Relaxed structures from a DFT study of H on As's site in AlAs (F-43m)

They can include metastable forms and reference structures, such as a clean host or a free molecule. Learned potentials proposed many of the starting structures, and made any amorphous part.

A periodic cell (Al27As26H, charge -2), relaxed in r2SCAN with forces of up to 0.10 eV/Å left:
54
Lattice="-8.5181 0 8.5181 0 8.5181 8.5181 -8.5181 8.5181 0" pbc="T T T"
Al -11.298 8.526 2.822
Al -6.036 8.781 2.806
As -4.256 4.265 4.25
As -9.806 9.957 4.154
As -7.131 7.086 4.292
Al -0.007 5.653 5.648
Al -11.366 5.702 5.699
Al -5.687 5.687 5.675
Al -8.544 8.505 5.69
Al -11.364 11.324 5.655
As -7.138 4.304 7.08
As -9.992 7.145 7.145
As -4.263 7.108 7.096
As -7.106 9.955 7.104
As -9.965 12.764 7.087
As -12.921 9.981 7.19
Al -2.893 5.647 8.53
Al -14.182 5.726 8.545
Al -8.556 5.689 8.531
Al -5.676 8.537 8.521
Al -8.536 11.364 8.526
Al -11.26 2.864 8.56
Al -11.458 8.539 8.556
Al -16.811 8.63 8.583
Al -6.198 2.697 8.734
As -7.104 7.129 9.946
H -15.701 8.6 9.905
As -9.981 9.963 9.947
As -4.237 9.957 9.938
As -12.907 12.719 9.899
As -7.116 12.8 9.941
As -9.931 15.635 9.875
As -9.789 4.187 10.031
As -12.872 7.189 10.029
Al -16.393 11.064 11.125
Al -11.341 5.679 11.318
Al -5.684 11.368 11.348
Al -8.542 8.538 11.36
Al -11.453 11.363 11.37
Al -14.179 14.216 11.374
Al -8.557 14.229 11.36
As -9.95 7.106 12.782
As -12.815 9.908 12.805
As -7.112 9.96 12.776
As -15.573 12.781 12.781
As -9.99 12.791 12.759
As -12.748 15.661 12.77
Al -5.685 8.518 14.201
Al -11.346 8.552 14.215
Al -14.153 11.387 14.228
Al -8.555 11.386 14.196
As -9.883 9.916 15.649
As -15.616 15.584 15.574
As -12.735 12.797 15.681

A periodic cell (Al27As26H, charge -3, atomic moments summing to 0.3 μB), relaxed in r2SCAN:
54
Lattice="-8.5181 0 8.5181 0 8.5181 8.5181 -8.5181 8.5181 0" pbc="T T T"
H -7.172 8.343 1.449
Al -5.683 2.877 2.836
Al -8.565 5.758 2.829
Al -11.283 8.532 2.825
Al -6.098 8.825 2.768
As -9.807 9.975 4.182
As -4.252 4.286 4.261
As -7.126 7.104 4.305
Al -11.36 5.706 5.689
Al -5.701 5.679 5.696
Al -14.172 8.527 5.666
Al -8.54 8.517 5.702
Al -11.346 11.323 5.655
As -7.141 4.267 7.098
As -9.974 7.13 7.149
As -4.271 7.115 7.105
As -12.871 9.994 7.137
As -7.103 9.972 7.12
As -9.97 12.796 7.1
Al -8.543 5.663 8.54
Al -14.169 5.76 8.54
Al -11.443 8.55 8.527
Al -5.673 8.547 8.536
Al -8.536 11.394 8.533
Al -11.251 2.871 8.56
Al -16.617 8.804 8.577
Al -11.42 14.179 8.574
Al -6.332 2.513 8.707
As -9.903 15.698 9.843
As -9.98 9.977 9.943
As -12.97 12.675 9.863
As -7.108 12.835 9.941
As -7.106 7.127 9.95
As -12.862 7.224 10.024
As -4.234 9.975 9.95
As -9.791 4.192 10.051
Al -16.415 11.093 11.175
Al -11.357 5.699 11.306
Al -8.543 8.55 11.36
Al -11.476 11.38 11.352
Al -14.188 14.184 11.363
As -9.992 12.803 12.735
As -12.745 15.647 12.744
As -9.957 7.122 12.784
As -12.834 9.916 12.79
As -7.108 9.972 12.774
As -15.584 12.797 12.818
Al -8.526 5.688 14.196
Al -11.361 8.57 14.217
Al -14.149 11.396 14.235
Al -8.572 11.394 14.188
As -9.885 9.92 15.649
As -15.594 15.621 15.571
As -12.728 12.807 15.683

A periodic cell (Al27As26H, charge -3, atomic moments summing to 0.4 μB), relaxed in r2SCAN with forces of up to 0.15 eV/Å left:
54
Lattice="-8.5181 0 8.5181 0 8.5181 8.5181 -8.5181 8.5181 0" pbc="T T T"
H -7.534 8.848 1.818
Al -5.68 2.856 2.839
Al -8.527 5.752 2.842
As -9.823 9.933 4.141
As -7.04 7.133 4.24
As -4.25 4.275 4.256
Al -8.507 8.492 5.642
Al -11.313 11.328 5.625
Al -8.53 2.869 5.726
Al -11.357 5.693 5.688
Al -5.721 5.656 5.704
Al -14.176 8.533 5.709
As -9.928 7.106 7.113
As -4.266 7.098 7.094
As -12.807 9.987 7.129
As -7.102 9.952 7.09
As -9.943 12.79 7.081
As -7.054 4.187 7.186
Al -11.322 2.881 8.529
Al -8.528 5.631 8.525
Al -14.196 5.758 8.522
Al -11.389 8.529 8.501
Al -5.683 8.525 8.517
Al -8.52 11.376 8.513
Al -11.402 14.165 8.546
Al -16.821 8.863 8.735
Al -14.596 10.982 8.913
As -7.104 7.107 9.945
As -9.95 9.963 9.939
As -4.256 9.951 9.938
As -12.872 12.705 9.902
As -7.1 12.811 9.935
As -9.939 15.638 9.869
As -9.87 4.209 10.003
As -12.836 7.201 9.974
Al -16.568 10.965 10.921
Al -14.442 8.908 11.126
Al -11.361 5.704 11.313
Al -11.324 17.012 11.343
Al -8.527 8.535 11.363
Al -11.4 11.39 11.374
Al -14.197 14.161 11.375
As -15.666 12.744 12.725
As -9.952 7.121 12.787
As -12.802 9.943 12.776
As -7.103 9.96 12.789
As -9.93 12.804 12.775
As -12.781 15.627 12.775
Al -11.372 8.562 14.205
Al -14.198 11.403 14.17
Al -17.002 14.224 14.197
As -9.935 9.935 15.644
As -12.788 12.811 15.638
As -15.648 15.71 15.665

A periodic cell (Al27As26H, charge -1, atomic moments summing to 0.3 μB), relaxed in r2SCAN with forces of up to 0.13 eV/Å left:
54
Lattice="-8.5181 0 8.5181 0 8.5181 8.5181 -8.5181 8.5181 0" pbc="T T T"
Al -5.693 8.526 3.036
As -9.81 9.964 4.086
As -4.264 4.238 4.221
As -7.114 7.023 4.309
Al -2.84 2.796 5.619
Al -8.542 8.524 5.634
Al -5.663 5.622 5.694
Al -2.783 8.485 5.715
As -7.181 4.278 7.054
As -4.25 7.071 7.095
As -10.013 7.164 7.066
As -7.1 9.928 7.069
As -12.937 9.981 7.13
As -9.953 12.741 7.056
Al -8.319 0.225 8.518
Al -11.334 2.875 8.493
Al -8.588 5.713 8.464
Al -5.681 8.507 8.494
Al -11.46 8.562 8.492
Al -8.531 11.337 8.487
Al -11.366 14.145 8.514
Al -6.225 2.706 8.697
As -9.887 4.241 9.936
As -7.119 7.095 9.9
As -9.976 9.937 9.906
As -4.249 9.944 9.891
As -12.902 12.68 9.867
As -7.113 12.773 9.902
As -9.872 15.667 9.852
As -12.86 7.158 9.962
Al -16.626 11.216 10.983
H -15.24 9.728 11.121
Al -11.369 5.671 11.316
Al -5.673 5.663 11.32
Al -8.542 8.511 11.316
Al -2.791 8.52 11.294
Al -5.69 11.344 11.311
Al -11.419 11.353 11.321
Al -8.534 14.211 11.312
As -9.94 7.077 12.749
As -7.13 9.945 12.728
As -15.596 12.733 12.712
As -9.992 12.803 12.707
As -12.77 15.646 12.708
As -12.704 9.93 12.863
Al -8.519 5.627 14.142
Al -5.692 8.51 14.146
Al -8.571 11.384 14.125
Al -14.182 11.369 14.192
Al -11.385 14.223 14.155
As -9.924 9.964 15.594
As -12.78 12.814 15.61
As -15.636 15.613 15.554
Al -14.226 14.229 17.012
